formula	space group	system	theory	remark	result	experiment
tetragonal PbWO4	-	(001) surface, 14.9 Å thin film	r2SCAN meta-GGA	-	electron affinity 3.84 eV	-
ZrNb2CN2	Immm	(010) surface, 9.0 Å film	DFT (PBEsol)	-	specific surface energy 1.50 J m⁻²	-
Pd	Fm-3m, no. 225	(111) surface, 13.7 Å thin film	MS2	doubtful: it includes the strain energy of another functional's geometry	specific surface energy 1.72 J m⁻²	Pd (fcc, Fm-3m): mean surface energy 2.1 J/m²
PtCuAl4	R-3m, no. 166	-	PET-OMAD-S (machine-learned potential)	-	E_form -0.51 eV per atom	-
NaMoO2	R-3m, no. 166	(11-20) surface, 7.1 Å thin film	DFT (PBEsol)	-	specific surface energy 1.31 J m⁻²	-
ordered In0.5Ga0.5ScO3	Cm, no. 8	-	SevenNet-0 (machine-learned potential)	-	cell volume per atom 13.2 Å³ per atom	-
4H-SiC	-	neutral native C interstitial, supercell of 32 atoms	HSE06 hybrid DFT	doubtful	calculated largest energy gap near the Fermi level 1.168 eV	undoped SiC (4H, P63mc): band gap 3.3 eV (indirect)
BaNi2As2	C2/m, no. 12	(001) surface, 7.8 Å thin film	DFT (PBEsol)	-	specific surface energy 0.73 J m⁻²	-
elpasolite Cs2NaYF6	Fm-3m, no. 225	neutral native Na interstitial, 30-atom supercell, elemental reference states	DFT (PBE)	-	defect formation enthalpy ΔH_f 3.08 eV	-
cubic perovskite BaRuO3	Pm-3m	-	MACE-MPA-0 (machine-learned potential)	-	cell volume per atom 13.4 Å³ per atom	BaRuO3 (R-3m): volume 13.78 Å³/atom (diffraction)
4H-ZnS	P63mc	neutral Zn vacancy (site 2 of 2), 32-atom cell	DFT-LDA	doubtful: the moment doesn't fit the electron count, so bands are partly filled on this k-mesh	calculated largest energy gap near the Fermi level 1.725 eV; calculated highest occupied to lowest unoccupied eigenvalue gap 0.000 eV	undoped ZnS (4H, P63mc): band gap 3.85 eV
ordered MgSe0.5Te0.5	Pmn21, no. 31	Te-site Sb, substitution level 1/8	mBJ	-	total magnetic moment per cell 1 μB; maximum local spin moment 0.285 μB	-
PTaC2	R3m, no. 160	-	DFT (PBE)	-	density of electronic states g(E) within roughly 0.2 eV on either side of the Fermi level 0.733 states/eV per atom; Fermi velocity averaged over the Fermi surface 2.550 10⁵ m/s	-
Al4BiAs2Sb	R3m	(11-20) surface, 8.5 Å film	MACE-MPA-0 (machine-learned potential)	-	specific surface energy 0.45 J m⁻²	-
Tl	P63/mmc	(11-20) surface, 8.6 Å film	DFT (PBE)	doubtful	density of electronic states g(E) within roughly 0.2 eV on either side of the Fermi level 0.446 states/eV per atom	-
zircon (ZrSiO4)	-	(110) surface, 9.4 Å thin film	MACE-MPA-0 (machine-learned potential)	-	specific surface energy 1.11 J m⁻²	-